DFT results

Ge2Si [C2/m] | PET-OMat-S (machine-learned potential) | average volume per atom: 23 Å³/atom
RbLiTa2O6 [Amm2], (001)-plane biaxial strain: -1% | DFT (PBE) (remark: doubtful) | harmonic mean of the directional hole effective masses: 1.732 m0
GaVC2 [P3m1] | DFT (PBEsol) | harmonic mean of the directional hole effective masses: 0.770 m0
cubic BaTiO3 [Pm-3m], +1% uniaxial strain along [110] | vdW-DF-C09 | average volume per atom: 13 Å³/atom; vs observed: unstrained BaTiO3 (Pm-3m): volume = 13.14 Å³/atom (298 K, diffraction)
Ga3P2As [I-4m2] | DFT (PBEsol) | average volume per atom: 21 Å³/atom
YSc2BN4 [I4/mmm] | r2SCAN meta-GGA | average volume per atom: 12 Å³/atom
InGaTe3, sheet | HSE03 | theoretical band gap E_g: 0.6 eV
ScTaO4 [P-4m2], under 8 GPa | CHGNet 0.3.0 (machine-learned potential) | average volume per atom: 10 Å³/atom